## WSc6Sb2 (P31m), Y_Sc center (11-fold site), 1 in every 18 substituted
HSE06 results
calculated gap between the highest occupied and lowest unoccupied levels: 0.095 eV

## Zn4Cd4Se7Te (Pm), Au_Zn center (site 4 of 4), 1 in every 8 substituted
r2SCAN results
a-axis lattice constant: 7.290 Å
unit-cell parameter b: 4.231 Å
length of lattice vector c: 14.03 Å
average bond length at the dopant site (4 nearest neighbors): 2.602 Å
relative change in volume per atom: 0.584 %

## Sc2O (P-3m1), (11-20) surface, 4.8 Å film
HSE06 results
density of states within about 0.2 eV of the Fermi energy: 0.579 states/eV per atom

## Y4Al2O9 (P21/c), neutral Al vacancy (site 2 of 2), 60-atom cell, from the pure elements
r2SCAN results
formation energy: 12.51 eV

## AlCoTi2(11-20) slab (R3m), 5.7 Å thick film
PBEsol results
work function Φ: 3.56 eV

## ScAlAs2S8 (P-4)
M05 results
calculated bandgap energy: 3.39 eV

## Na2KP(110) slab (Fm-3m), 12.7 Å thick film
LDA results
electron affinity (EA): 2.36 eV

## Ga2GeO5(010) slab (Cmcm), 9.8 Å thick film
HSE06 results
electron affinity (EA): 4.94 eV

## Cs3GeF7 (P4/mbm), V_Cs× center (6-fold site), relative to the pure elements, supercell of 44 atoms
PBEsol results
formation energy: 5.70 eV

## UCu2Si2 (I4/mmm), (100) surface, 3.9 Å film
PBEsol+SOC results
work function Φ: 4.10 eV

## Zn3AgRh2 (Cmmm)
r2SCAN results
a-axis lattice constant: 4.227 Å
unit-cell parameter b: 12.73 Å
length of lattice vector c: 3.096 Å

## θ-TaN (P-6m2), Cr substituting for Ta, 1 in 18
r2SCAN+rVV10 results
remark: doubtful: the cell isn't fully relaxed
density of states within about 0.4 eV of the Fermi energy: 0.140 states/eV per atom

## Zr3Se2Te4 (P-3m1)
HSE06+D3(BJ) results
density of states within about 0.4 eV of the Fermi energy: 0.202 states/eV per atom

## RhCr(100) slab (Cmmm), 5.7 Å thick film
HSE06 results
density of states within about 0.2 eV of the Fermi energy: 0.640 states/eV per atom

## Sn4MgSe5 (C2/m), As_Se center (site 2 of 3), 1 in every 15 substituted
PBEsol results
energy of substitution: 0.91 eV

## CaMn2NAs (Cmcm), neutral B interstitial, 30-atom cell, from the pure elements
BEEF-vdW results
remark: doubtful: it includes the strain energy of another functional's geometry
formation energy: 1.93 eV

## MoTiN (I41md)
LDA results
density of states within about 0.2 eV of the Fermi energy: 0.743 states/eV per atom

## BaPt2Al2 (P4/nmm), (100) surface, 8.9 Å film
MS1 results
remark: doubtful
density of states within about 0.2 eV of the Fermi energy: 0.429 states/eV per atom

## Bi2Rh2Y(010) slab (Pmmn), 7.1 Å thick film
HSE06 results
calculated bandgap energy: 0.00 eV

## VLa2AsO8 (I-4m2)
PET-MAD-S 1.6 (machine-learned potential) results
bulk modulus K: 109 GPa

## Zr3MgN4(100) slab (I4/mmm), 11.3 Å thick film
HISS results
calculated bandgap energy: 0.00 eV

## hexagonal Ga2S3, B_Ga center (site 2 of 2), 1 in every 12 substituted
r2SCAN+SOC results
calculated largest energy gap near the Fermi level: 2.384 eV
calculated gap between the highest occupied and lowest unoccupied levels: 2.384 eV
measured: undoped Ga2S3 (Cc): band gap = 3.2 eV

## SrCaSn (P-62m)
GAM results
V/N: 38.0 Å3/atom
measured: SrCaSn (Pnma): volume = 35.12 Å³/atom (diffraction)

## CuCaAs(11-20) slab (P-6m2), 8.1 Å thick film
LDA results
work function Φ: 3.81 eV

## calcite-type TiBO3 (R-3c), Zr substituting for Ti, 1 in 8
r2SCAN results
remark: doubtful: the cells may differ in a second way, such as a distortion that only some of them made, so their differences needn't come from the stated change
density of states within about 0.4 eV of the Fermi energy: 0.279 states/eV per atom

## Ti6CuZn (P4/mmm)
MS0 results
density of states within about 0.4 eV of the Fermi energy: 1.247 states/eV per atom

## Ga2NiSc6 (P-62m), Ga_Sc× center (13-fold site), 27-atom supercell
r2SCAN results
remark: doubtful
net μ_spin per cell: 8.389 μB

## RuZrSb (F-43m), Ge_Sb center, 1 in every 8 substituted
HSE06 results
energy of substitution: 1.14 eV

## Nb2Se9 (C2/c), neutral Se vacancy (site 5 of 5), 44-atom cell, Se-rich
rVV10 results
formation energy: 0.84 eV

## Sn2Rh3Ca (P6mm)
MS-PBEl results
density of states within about 0.4 eV of the Fermi energy: 0.491 states/eV per atom

## Sc4Mg5(100) slab (I4/mmm), 9.4 Å thick film
MACE-MPA-0 (machine-learned potential) results
surface energy per unit area: 0.98 J/m2

## PdVNb6(100) slab (I4/mmm), 4.6 Å thick film
optB88-vdW results
remark: doubtful
density of states within about 0.2 eV of the Fermi energy: 1.333 states/eV per atom